GaAsO₃ (space group R3̄) | r²SCAN | computed minimum vertical gap between the valence and conduction bands: 4.40 eV
BaPb2(PF6)F5 (space group P-1) | r2SCAN+rVV10 | ρ_calc: 6.26 g/cc | cohesive energy: 4.53 eV/atom
Co₃SnO₆ (space group R3) | r2SCAN+U | maximum on-site magnetic moment: 2.97 μB | magnetisation μ0M: 0.00 T | energy of the lowest non-ferromagnetic order relative to the ferromagnetic state: -17 meV per magnetic atom
calcium bromide (space group C2/m) | r2SCAN+rVV10 | net magnetization: 0.00 μB/atom
Al(SeO₃)Br·6H₂O (space group R3) | r2SCAN+rVV10 | ρ_calc: 2.38 g/cc | cohesive energy: 3.80 eV/atom
CsAgBr₂ (space group Cmcm) | HSEsol | computed band gap: 3.17 eV
bismuth telluroiodide (space group P3m1) | PBE | computed band gap: 1.32 eV [expt.: band gap = 0.38 eV (trigonal layered ambient-pressure phase)]
lutetium arsenate (space group I4₁/amd) | r²SCAN | ρ_calc: 6.91 g/cc | energy relative to competing phases: -207 meV per atom | cohesive energy: 5.67 eV/atom
LiCrMoCl₇ (space group C2) | r²SCAN | heat of formation: -1.48 eV/atom
KIn₂ (space group Imma) | r²SCAN | atomic volume: 31.9 Å³ per atom
Ho₃Cu₃Bi₄ (space group I4̄3d) | PBE | ρ_calc: 10.71 g/cc | energy relative to competing phases: 12 meV per atom
YPtSi (space group P6₃/mmc) | PBE | atomic volume: 20.1 Å³ per atom
InSnTe (space group R3̄m) | HSE06 | computed band gap: 0.28 eV
CsAcO₂ (space group R3̄m) | G0W0 from r2SCAN | computed Eg,dir − Eg (G0W0, no excitonic effects): 0.00 eV
GdPd2Ga3 (space group P6/mmm) | r²SCAN | atomic volume: 17.4 Å³ per atom
layered α-lithium aluminate | r2SCAN+rVV10 | atomic volume: 7.9 Å³ per atom [expt.: LiAlO2 (P41212): volume = 10.43 Å³/atom (345 K, diffraction)]
LiHfPd₂Sb₂ (space group I4̄2d) | PBE | heat of formation: -0.68 eV/atom
potassium calcium fluoride (space group Pm3̄m) | vdW-DF-cx | heat of formation: -3.53 eV/atom
Cs₂Hg₆S₇ (space group P4₂nm) | HSEsol | net magnetization: 0.00 μB/atom
BaLu₂HfO₆ (space group P2₁) | HSE06 | atomic volume: 13.8 Å³ per atom
Zr2Ir3Si (space group R-3m) | r²SCAN | ρ_calc: 13.48 g/cc | energy relative to competing phases: 44 meV per atom | cohesive energy: 7.22 eV/atom | density of states at the Fermi energy: 0.48 per eV per atom
lithium hexaboride (space group Fm3̄m) | PBE | modulus of rigidity (G): 185 GPa | Young's modulus (Y): 415 GPa
Ni₆Sn₂Ge (space group P6̄2m), NSP calculation | r²SCAN | atomic volume: 13.4 Å³ per atom
Ca4LaSbTe4 (space group Immm) | PBEsol | net magnetization: 0.00 μB/atom